Calculated properties

PBEsol predicts that Al3InAs2Sb2 on GaIn3As4 (ε = +0%) with cation-first stacking has a size of the barrier's strain of 0.547 %.
HSE06 defect energies in mass action predicts that 4H-SiC, doped with 10^20.4 cm⁻³ Al, grown at 2200 °C with anion share 1 and 10^−1 bar of hydrogen, annealed at 1200 °C (remark: hydrogen from H2 or its compound with the anion, whichever gives it the lower chemical potential; in holes, at the solubility limit) has a log10 of the doping limit per cm³ of 19.38.
r²SCAN predicts that Mg4Ga3B6 [No. 166] has a formation energy of -0.14 eV/atom.
In experiments on RbCoO2 (orthorhombic, Pbca), the density is 4.46 g/cm³ (powder, directly measured, not X-ray density). r²SCAN gives RbCoO2 [No. 122] a density of 4.61 g/cm³, an energy above competing phases of 12 meV/atom and a cohesive energy of 4.22 eV/atom.
r²SCAN gives Tl2Pb5Bi2Te10 [R-3m] a formation energy of -0.37 eV/atom.
Experimentally, Gd2CuO4 (I4/mmm) has a volume of 12.75 Å³/atom (diffraction). r²SCAN gives Gd2CuO4 [I4/mmm] a volume of 12.8 Å³/atom.
r²SCAN gives ThNiBC [No. 129] a net magnetic moment of 0.00 μB/atom.
r²SCAN predicts that the (01-11) facet of AcGaGe [No. 156] has a surface energy of 0.85 J/m2.
PBE predicts that the (111) surface of Pt2Ga [Fm-3m] has a work function of 5.19 eV.
r²SCAN predicts that Si: the Si(001) surface with 3 Si added, structure 254ee4 has an energy from the start of 0.43 eV.
r2SCAN, against HSE06's band edges gives a H_{i} center in Li4TaN3 [No. 73] a defect's deepest level, from the nearer band edge of 1.43 eV, a defect's donor level, below the conduction-band bottom of 1.43 eV and a defect's acceptor level, above the valence-band top of 2.37 eV.
r²SCAN gives LuAP (LuAP) a volume of 9.9 Å³/atom.